DFT results

| compound | symmetry | system | method | calculated bandgap [eV] | measured |
|---|---|---|---|---|---|
| wurtzite CdS | P63mc, No. 186 | (10-10) surface, 10.9 Å film | HSE06@PBE | 2.30 | bulk CdS (P63mc): band gap = 2.58 eV (at 1.3 K) |
| RuGeO4 | Cmmm, No. 65 | (010) surface, 12.7 Å film | PBEsol | 0.00 | - |
| Ca3CdN2I2 | Cmm2, No. 35 | - | HSE06@PBE | 1.61 | - |
| ordered Si0.5Ge2.5N4 | Pm, No. 6 | - | HSE06@PBE | 3.69 | - |
| TiRuO4 | Cmmm, No. 65 | (100) surface, 9.7 Å film | PBEsol | 0.00 | - |
| PtSe2 | Pa-3 | - | PBEsol | 0.00 | PtSe2 (1T, P-3m1): band gap = 0.62 eV (film, bilayer, scanning tunneling spectroscopy) |
| Ge2N2O | Cmc21, No. 36 | (010) surface, 5.8 Å film | PBE0@PBE | 3.50 | - |
| BAlAs2 | P3m1, No. 156 | - | HSE06@PBE | 0.89 | - |
| Hf5ZrN6O3 | Cm, No. 8 | - | HSE06@PBE | 3.17 | - |
| Sr3P4 | Fdd2 | - | HSE06@PBE | 1.54 | - |
| WSSe | Pm | - | HSE06@PBE | 1.39 | WSSe (P3m1): optical gap = 1.84 eV (film, 1 layer, photoluminescence band centre) |
| Ga2AlAsSb2 | P3m1, No. 156 | (11-20) surface, 4.2 Å film | PBEsol | 1.32 | - |